Computed values

DFT (LDA) gives Ba2CuFeO3S [P4/nmm] (-2.4% biaxial strain in the (100) plane) a N(E) within ~0.4 eV of E<sub>F</sub> of 0.383 states/eV per atom, a spin polarisation near the Fermi level of -61.00 % and a largest atomic spin magnetic moment of 3.455 μ_B.

DFT (PBEsol) predicts that Bi<sub>2</sub>Sn<sub>3</sub>Se<sub>3</sub>Te<sub>3</sub> [C2/m] (+2% biaxial strain in the (010) plane) has a volume of 31.2 Å³/atom.

As measured, IrZnLa2O6 (P21/c) has an ordered moment of 0.87 μB (monoclinic double perovskite, for Ir, 1.8 K, neutron powder diffraction). OFR2 gives IrZnLa<sub>2</sub>O<sub>6</sub> [P2<sub>1</sub>/c] a N(E) within ~0.4 eV of E<sub>F</sub> of 0.491 states/eV per atom, a spin polarisation near the Fermi level of -34.01 % and a largest atomic spin magnetic moment of 0.555 μ_B.

BEEF-vdW predicts that V<sub>3</sub>SeS [Cmcm] has a ΔE<sub>f</sub> of -0.62 eV/atom.

DFT (LDA) gives ScB3N4 [Amm2] (Ima2 order) (remark: doubtful: a label or description may not fit the structure that was computed) a ΔE relative to the P-43m configuration of -183.3 meV per atom.

DFT (LDA) gives Ga<sub>5</sub>Sb<sub>2</sub>AsTe<sub>3</sub> [Pmm2] a N(E) within ~0.4 eV of E<sub>F</sub> of 0.070 states/eV per atom.

CAM-B3LYP predicts that InTlK<sub>4</sub>Cl<sub>6</sub> [C2/m] has a calculated band gap of 7.01 eV.

MACE-MPA-0 (machine-learned potential) predicts that Cd<sub>2</sub>Pd<sub>4</sub>Mg<sub>3</sub> [P-3m1] (on the lattice of Mg3Pd4In2) has a G<sub>VRH</sub> of 21.70 GPa, an E<sub>VRH</sub> of 59.64 GPa, an elastic stiffness constant C<sub>11</sub> of 146.5 GPa, an elastic stiffness constant C<sub>12</sub> of 60.66 GPa, an elastic stiffness constant C<sub>13</sub> of 44.76 GPa and an elastic stiffness constant C<sub>33</sub> of 124.5 GPa.

DFT (r2SCAN) gives HgAg<sub>2</sub>SiS<sub>4</sub> [Pmn2<sub>1</sub>] (-4.5% biaxial strain in the (001) plane, other dimensions held) a calculated direct gap E<sub>g</sub>,dir of 1.086 eV.

EAM (force field) predicts that B19 AuTi [Pmma] (+0.75% uniaxial strain along [010]) has an energy relative to the unstrained structure of 0.197 meV per atom and a uniaxial stress (+ tensile, − compressive) of 0.493 GPa.

DFT (r2SCAN) predicts that Ni<sub>3</sub>CoY<sub>2</sub>Si<sub>4</sub> [P-4m2] (remark: doubtful: it includes the strain energy of another functional's geometry) has a ΔE<sub>f</sub> of -0.85 eV/atom.

DFT (r2SCAN) predicts that Co<sub>3</sub>Cu<sub>2</sub> [Fmmm] (at 5 GPa) has a net magnetization of 1.10 Bohr magnetons per atom.